formula	space group	system	functional	remark	result	measured
Sr2CuO2Br2	I4/mmm, No. 139	r2SCAN+rVV10 optimized structure	DFT-HSE06	on the structure from r²SCAN+rVV10, of the electrons alone, at long wavelengths	refraction index 1.99; linear birefringence 0.122	-
RbCu2VS4	Ama2	-	vdW-DF-cx	-	ΔHf -0.86 eV atom⁻¹	-
cubic Laves phase ScIr2	-	-	DFT-PBE	-	ΔHf -0.75 eV atom⁻¹	formation enthalpy = -199 kJ/mol, or -0.687 eV per atom (by direct synthesis calorimetry)
Ti2CS	P63/mmc	-	HSEsol	-	atomic volume 11.9 Å³ per atom	volume = 12.49 Å³/atom (diffraction)
Nb2AlC MAX phase	P6_3/mmc, No. 194	-	vdW-DF-cx	-	elastic constant C33 305 GPa; elastic constant C44 146 GPa; elastic constant C66 114 GPa	-
tetragonal barium tungstate	-	-	rev-vdW-DF2	-	ΔHf -2.81 eV atom⁻¹	formation enthalpy = -402 kcal/mol (298 K)
CsCl-type HfCo	-	-	DFT-r2SCAN	-	cohesion energy 5.96 eV atom⁻¹	-
Zr2InC MAX phase	-	-	r2SCAN+D4	-	ΔHf -0.84 eV atom⁻¹	-
BN	F-43m	-	PBE0	-	ΔHf -1.29 eV atom⁻¹	formation enthalpy = -266.1 kJ/mol (cubic (c-BN), 298 K)
CdSb	Pbca	-	RPBE	-	atomic volume 31.6 Å³ per atom	volume = 28.46 Å³/atom (diffraction)
LiBH4	Pnma	-	B3LYP	-	ΔHf -0.42 eV atom⁻¹	formation enthalpy = -190.8 kJ/mol (298 K)
Ba2CuTeO6	C2/m	-	DFT-PBE	it relaxed far from the starting structure	ΔHf -1.77 eV atom⁻¹	-
Y2Mo4O15	P2_1/c, No. 14	geometry optimized with r2SCAN	an optimally tuned hybrid with spin-orbit coupling	-	theoretical band gap 5.74 eV	optical gap = 3.5 eV (roughly, from a Tauc plot for an indirect gap, at an unstated temperature, by diffuse reflectance, on a powder)
brucite (magnesium hydroxide)	-	-	PBE0	-	polycrystalline shear modulus G 35.8 GPa; effective isotropic Young modulus Y 84.8 GPa; ν (polycrystalline) 0.184; elastic constant C11 163 GPa; elastic constant C12 46.8 GPa; elastic constant C13 8.6 GPa	shear modulus = 35.8 GPa (Brillouin elastic constants), C11 = 156.7 GPa (brucite, trigonal, single crystal, 300 K, Brillouin scattering), C12 = 44.4 GPa (brucite (CdI2-type, trigonal), single crystal, 300 K, Brillouin spectroscopy), C13 = 12 GPa (brucite, trigonal, single crystal, 300 K, Brillouin scattering)
beta′-MgAg	-	-	r2SCAN+rVV10	-	bulk modulus 74 GPa	bulk modulus = 65.5 GPa (beta', single crystal, 300 K, from single-crystal elastic constants)
Tl2BiP2S7	C2/c	-	LAK	-	atomic volume 27.9 Å³ per atom	volume = 25.30 Å³/atom (175 K, diffraction)